Computed values

Compound & Space group & Case & Theory & Remark & Result & experimental value \\
\hline
BaAl2HfO6 & P4/mmm & at p = 20 GPa & GGA-PBEsol & - & lattice parameter along the a axis 3.633 Å; unit-cell parameter c 7.219 Å; ρ 8.118 g/cm3; avg. NN distance r_NN 1.942 Å; min. Ba–1NN distance 2.569 Å; distance from barium to the furthest atom in its first coordination sphere 2.751 Å & - \\
half-Heusler YNiBi & - & - & HSE06 hybrid DFT & - & computed smallest valence-to-conduction band gap at the same k-point 1.463 eV & - \\
BiRuO3 & R3c & - & GGA-PBEsol & - & electronic density of states near the Fermi level (within about 0.2 eV) 0.680 states/eV per atom & - \\
NbTi3C4 & Pmmm & -1.2% (001) biaxial strain & GFN1-xTB (tight binding) & - & mean atomic volume 9.2 Å³/atom & - \\
rock-salt MgS & Fm-3m & - & GGA-PBEsol & - & mean atomic volume 17.4 Å³/atom & volume 17.61 Å³/atom (diffraction) \\
CdSnSiGeO7 & P1 & +2% (001) biaxial strain & GGA-PBE & - & distance from oxygen to the furthest atom in its first coordination sphere 1.788 Å; perpendicular strain ε_⊥ along the (001) normal -2.216 % & - \\
RbCdGeAs2 & P-1 & -3.6% uniaxial strain along [100], other dimensions held & HSE06@PBE & - & computed bandgap energy 1.23 eV & - \\
Sn3N4 & I-43d & - & GGA-PBEsol & doubtful: the gap is so narrow that the bands may be inverted & conduction-band effective mass 0.09 m₀ & - \\
Hf2Zr3O10 & I4/mmm & - & MACE-MPA-0 (machine-learned potential) & - & mean atomic volume 11.2 Å³/atom & - \\
Ca3O2Se & P-3m1 & - & GGA-PBEsol & - & compression modulus 84 GPa & - \\
ordered Si2.5Ge0.5N4 & Pm & uniaxial [010] strain of +2.4%, laterally clamped & GFN1-xTB (tight binding) & - & m_h* (harmonic average over directions) 1.840 m₀; strain energy E_s 7.165 meV/atom; uniaxial stress (tension positive) 8.155 GPa & - \\
ZnPtO3 & Cmcm & at p = 6 GPa & RPBE & doubtful & m_h* (harmonic average over directions) 1.399 m₀ & - \\
Sr2TeCl2 & Ibam & - & GGA-PBE & - & computed smallest valence-to-conduction band gap at the same k-point 2.592 eV & - \\
purple plague (AuAl2) & Fm-3m & - & PET-MAD-S 1.6 (machine-learned potential) & - & mean atomic volume 18.3 Å³/atom & volume 18.00 Å³/atom (diffraction) \\
ordered W0.5Mo0.5Te2 & P-3m1 & -0.75% (0001) biaxial strain & rev-vdW-DF2 & - & perpendicular strain ε_⊥ along the (0001) normal 0.373 % & - \\
PdHg2Zn & Pmm2 & +3% (001) biaxial strain & GGA-PBE & - & electronic density of states near the Fermi level (within about 0.2 eV) 0.340 states/eV per atom; mean in-plane stress (negative in compression) 1.517 GPa & - \\